When CaZnOS (P63mc) is measured, the band gap is 3.7 eV (experimental value quoted from Sambrook et al. 2007). According to DD-RSH-CAM with spin-orbit coupling, CaZnOS in P63mc has a calculated energy gap of 4.9 eV. Experimentally, In2Zn2O5 (phase not stated) has a band gap of 2.9 eV (3.6e+20 carriers per cm³). At the HSE06 level, In2Zn2O5 in R3m, #160 shows a calculated energy gap of 2.5 eV. At the HSE06 level, Lu2GeO5 in C2/c shows a calculated energy gap of 5.5 eV. Measurements on Ag3SbS3 (R3c) find a band gap of 1.9 eV (approximate). According to HSE06, pyrargyrite (Ag3SbS3) in R3c has a calculated energy gap of 1.6 eV. At the r2SCAN level, Ga2Ca2O2Se3 in Pnma, #62 shows a calculated energy gap of 2.5 eV. In the lab, InBiSe3 (alloy, R-3m) shows a band gap of 0.85 eV (film, optical). According to G0W0 with spin-orbit coupling, InBiSe3 in Pnma, #62 has a calculated energy gap of 1.4 eV. According to r2SCAN, ordered ScIn0.75Ga0.25 in P4/mmm, #123 has a calculated energy gap of 0.0 eV. According to HSE06, Mg2SnGeN4 in Pmn21 has a calculated energy gap of 2.7 eV. At the r2SCAN level, Ga5Au3Dy2 in Ibam, #72 (remark: 4f levels left out) shows a calculated energy gap of 0.0 eV. According to r²SCAN+rVV10, SnCdCu2Te2Se2 in C2, #5 has a calculated energy gap of 0.1 eV. According to r²SCAN+U+rVV10, Mn3Ni2O8 in C2/m, #12 has a calculated energy gap of 1.9 eV. According to HSE06, MgBa2Br6 in P2_1/c, #14 has a calculated energy gap of 5.7 eV. Experiment gives Ga0.25Al0.75N (alloy, wurtzite, P63mc) a band gap of 5.25 eV (film, 300 K, deep-UV photoluminescence). At the HSE06 level, ordered Ga0.25Al0.75N in Pm, #6 shows a calculated energy gap of 5.0 eV. When InAgO2 (R-3m) is measured, the band gap is 2.0 eV. According to HSE06, 3R-InAgO2 has a calculated energy gap of 1.6 eV. At the HSE06 level, BiSe2 in C2/m, #12 shows a calculated energy gap of 1.2 eV. According to HSE06, CaBi6O4(PO4)4 in P-1 has a calculated energy gap of 4.9 eV. According to HSE06, SnZn2O4 in Pnma, #62 has a calculated energy gap of 2.8 eV. According to r2SCAN, V47HfN24 in Cm, #8 has a calculated energy gap of 0.0 eV. According to HSE06, ordered Mg0.8Zn0.2O in C2/m, #12 has a calculated energy gap of 5.5 eV. According to HSE06+D3, ZrGa8Ge3Br32 in C2/m, #12 has a calculated energy gap of 1.0 eV. According to HSE06, InZnAgSe3 in I-42d, #122 has a calculated energy gap of 1.3 eV. According to r2SCAN, AcTmO3 in Pnma, #62 (remark: 4f levels left out) has a calculated energy gap of 5.1 eV. According to HSE06, Ca3Zr2O7 in Cmcm has a calculated energy gap of 5.0 eV. At the evGW0 level, ordered Sn0.75Ge0.25O2 in Immm, #71 shows a calculated energy gap of 3.6 eV.